orthorhombic Au3CuIn in Pmmn, #59 by DFT-HSE06 (remark: doubtful: it includes the strain energy of another functional's geometry) → E_form -0.09 eV/atom
rhombohedral MgHf2C in R-3m, #166 by DFT (LDA) (remark: doubtful: it includes the strain energy of another functional's geometry) → E_form -0.52 eV/atom
monoclinic Ag2Te2Se in C2/m, #12 by PET-OMat-S (machine-learned potential) → E_form 0.01 eV/atom
Ag2In2S3Te in C2 by optB88-vdW (remark: doubtful: it includes the strain energy of another functional's geometry) → E_form -0.43 eV/atom
tetragonal La2Pd2Sn in P4/mbm, #127 by TM (remark: doubtful: it includes the strain energy of another functional's geometry) → E_form -0.87 eV/atom
monoclinic TiPd2Au4 in C2/m, #12 by DFT-PBEsol → E_form -0.35 eV/atom
Mg4La4N4SO3 in Cm by DFT-PBEsol → E_form -1.75 eV/atom
Li2SrPH in Cmcm by vdW-DF-cx → E_form -0.84 eV/atom
Pd4Cu3In2 in C2/m by OFR2 (remark: doubtful: it includes the strain energy of another functional's geometry) → E_form -0.31 eV/atom
BeCdSe2 in Pmn21 by r2SCAN+SOC (remark: doubtful: it includes the strain energy of another functional's geometry) → E_form -0.79 eV/atom
tetragonal Ta5Ga3 in I4/mcm, #140 by GAM (remark: doubtful: it includes the strain energy of another functional's geometry) → E_form -0.39 eV/atom [measured: formation enthalpy -0.2933 eV/atom (powder, direct synthesis calorimetry at 1373 K)]
monoclinic Y4HfC3N2 in Cm, #8 by DFT-HSE06 (remark: doubtful: it includes the strain energy of another functional's geometry) → E_form -0.87 eV/atom
trigonal TaW3Se7Te in P3m1, #156 by rVV10 → E_form -0.43 eV/atom
monoclinic Sr2TeSeV4O16 in C2/m, #12 by DFT-r2SCAN → E_form -2.29 eV/atom
SnSO5 in C2/c by DFT-r2SCAN → E_form -1.56 eV/atom
LaYCu2 in Fm-3m by MS-B86bl (remark: doubtful: it includes the strain energy of another functional's geometry) → E_form -0.17 eV/atom
orthorhombic Mo2Co3Si4 in Imm2, #44 by SOGGA (remark: doubtful: it includes the strain energy of another functional's geometry) → E_form -0.44 eV/atom
Ti3In in Pmmn by DFT-r2SCAN → E_form -0.19 eV/atom
Au3Ag2 in I4/mmm by PET-OMat-S (machine-learned potential) → E_form -0.06 eV/atom
Mg2Hg2Pb3GeAs8 in C2 by DFT-r2SCAN → E_form -0.11 eV/atom
rhombohedral Hf2ZnN in R-3m, #166 by r2SCAN+SOC (remark: doubtful: it includes the strain energy of another functional's geometry) → E_form -1.05 eV/atom
cubic Sc2RuNi in Fm-3m, #225 by DFT-r2SCAN → E_form -0.60 eV/atom
Cd3ZnSTeSe2 in Amm2 by DFT-HSE06 → E_form -0.67 eV/atom
MgScPt in P-62m by DFT-PBEsol → E_form -0.85 eV/atom